We ran TPSS on TaAs in I4₁md, #109 (remark: doubtful: it includes the strain energy of another functional's geometry) and found that its formation energy is -0.55 eV/atom.
When LiAg₂ in P3̄m1, #164 is calculated with RPBE, the formation energy is -0.12 eV/atom.
When In₂Ga₂SSe₃ in Cm, #8 is calculated with PBE+D3(BJ), the formation energy is -0.55 eV/atom.
We ran r2SCAN+D3(BJ) on PbSiAs2 in R3m (remark: doubtful: it includes the strain energy of another functional's geometry) and found that its formation energy is 0.06 eV/atom.
We ran GGA-PBE on KLiTaNbO₆ in R3, #146 and found that its formation energy is -2.59 eV/atom.
When Nb₂FeNiS₂ in Pm, #6 is calculated with WC (remark: doubtful: it includes the strain energy of another functional's geometry), the formation energy is -0.51 eV/atom.
We ran GGA-PBEsol on Sr₂TiSnO₆ in I4/m, #87 (remark: doubtful: it includes the strain energy of another functional's geometry) and found that its formation energy is -2.71 eV/atom.
When BaSrPt₁₀ in P6/mmm, #191 is calculated with MACE-MPA-0 (machine-learned potential), the formation energy is -0.51 eV/atom.
We ran MACE-MPA-0+D3(BJ) (machine-learned potential) on Sc₃InAlN₅ in R3m, #160 and found that its formation energy is -1.47 eV/atom.
When Ba2CaHfZr2O9 in Amm2 is calculated with GGA-PBEsol, the formation energy is -3.56 eV/atom.
We ran MACE-MPA-0 (machine-learned potential) on Fe₄Ni in I4/m, #87 and found that its formation energy is 0.03 eV/atom.
When K2O in P-3 is calculated with GGA-PBE, the formation energy is -0.95 eV/atom. In the lab, K2O (Fm-3m) shows a formation enthalpy of -1.249 eV/atom (298 K).
We ran SevenNet-0+D3(BJ) (machine-learned potential) on BiSbSe₃ in R3m, #160 and found that its formation energy is -0.36 eV/atom.
When Ga2In2As3Sb in Pmm2 is calculated with PET-OMAD-S (machine-learned potential), the formation energy is -0.19 eV/atom.
When Mo4FeCoB4 in P4/m is calculated with PBE+D2 (remark: doubtful: it includes the strain energy of another functional's geometry), the formation energy is -0.44 eV/atom.
When TiZrO₄ in P2₁/c, #14 is calculated with GGA-PBEsol, the formation energy is -3.30 eV/atom. When TiZrO4 (alloy, Pbcn) is measured, the formation enthalpy is -2024 kJ/mol (298 K, oxide-melt solution calorimetry).
We ran GGA-PBE on a sheet of HfTi₂ZrSe₇Te and found that its formation energy is -1.18 eV/atom.
We ran GGA-PBEsol on MgSiP2 in Pna21 and found that its formation energy is -0.41 eV/atom.
When GeSb₂Se₂Te₂ in R3̄m, #166 is calculated with PET-OMAD-S (machine-learned potential), the formation energy is -0.07 eV/atom.
We ran SevenNet-0 (machine-learned potential) on spinel MgIn₂O₄ in Fd3̄m, #227 and found that its formation energy is -1.91 eV/atom.
We ran MACE-MPA-0 (machine-learned potential) on Hf₂ZrTiO₈ in I4̄2m, #121 and found that its formation energy is -3.51 eV/atom.
When PdHg2Al in Pm is calculated with GGA-PBE (remark: doubtful: it includes the strain energy of another functional's geometry), the formation energy is -0.14 eV/atom.
We ran PET-OMat-S (machine-learned potential) on HfSnSe₄ in P2/m, #10 (remark: doubtful: it includes the strain energy of another functional's geometry) and found that its formation energy is -0.78 eV/atom.
When SnCSi₂₂ in P1, #1 is calculated with MACE-MPA-0 (machine-learned potential), the formation energy is 0.08 eV/atom.